Simulation summary

compound  space group  system  expt.  method  remark  ionization energy [eV]
rutile GeO2(100)  -  6.6 Å thick layer  -  GGA-PBEsol  -  8.48
In2Sb2SeTe5  Cm  (010) surface, 4.3 Å film  -  GGA-PBE  -  5.32
ordered ZnS0.5Te0.5(11-20)  R3m, No. 160  4.1 Å thick layer  -  GGA-PBE  -  5.77
zinc blende BAs(110)  -  15.3 Å thick layer  -  HSE  -  5.51
LiCaAlF6  P312  (11-20) surface, 7.5 Å film  -  PBE0@PBE  -  10.68
HfS2  P63/mmc, No. 194  atomically thin sheet, thickness 1 layer  -  r²SCAN  -  7.23
ordered Sn0.5Ge0.25Si0.25(11-20)  R3m, No. 160  8.6 Å film with H-terminated surfaces  -  HSEsol  -  4.92
BiSbSe3  -  P substituting for Se (P_Se) (next to 3 Sb) in a sheet, sublattice concentration 1/21  -  HSEsol  doubtful  5.94
GaP(110)  -  3.9 Å thick layer  ionisation energy 6.01 eV ((110) face)  GGA-PBEsol  -  5.63
α-Ga2O3(0001)  -  4.5 Å thick layer  -  HSE06@PBE  -  7.47
ordered Sc0.5Al0.5N(110)  P4/mmm, No. 123  4.3 Å thick layer  -  GGA-PBE  -  3.55
Cd3SSe2(11-20)  P-3m1, No. 164  7.9 Å thick layer  -  RPBE  -  5.18
MgPbO2(100)  P4/nmm, No. 129  4.0 Å thick layer  -  HSE06@PBE  -  5.55
B3N2As(100)  Imm2, No. 44  4.3 Å thick layer  -  DFT-LDA  -  5.90
ZrSnS4  P2/m, No. 10  atomically thin sheet, 2-layer  -  rev-vdW-DF2  -  6.91
H4SnN2F2  C2/m, No. 12  atomically thin sheet, 2-layer  -  rev-vdW-DF2  -  6.19
cubic SrF2(111)  -  16.9 Å thick layer  SrF2 (Fm-3m): ionisation energy 10.96 eV (printed as work function, Fermi energy plus half the gap)  GGA-PBE  -  7.68
ordered Hf0.5Zr0.5PCl  Pm, No. 6  atomically thin sheet, 2-layer  -  DFT-LDA  doubtful  6.71
GaSb(110)  -  8.6 Å thick layer  ionisation energy 4.79 eV (single crystal, (110) face, 1x1 surface)  GGA-PBEsol  -  4.55
ordered Sn0.75Ge0.25Se2  P2/m, No. 10  atomically thin sheet, thickness 1 layer  -  HSE06@PBE  -  6.34
ordered Mg0.5Zn0.5O(010)  Cm, No. 8  6.6 Å thick layer  -  DFT-LDA  -  5.81
YScN2(110)  P4/mmm, No. 123  4.7 Å thick layer  -  GGA-PBE  -  2.84
γ-GaSe  R3m  sheet, 1 layer  GaSe (phase not stated): ionisation energy 5.4 eV  DFT-LDA  -  5.76
SrAgSF(100)  P4/nmm, No. 129  4.0 Å thick layer  -  rev-vdW-DF2  -  4.84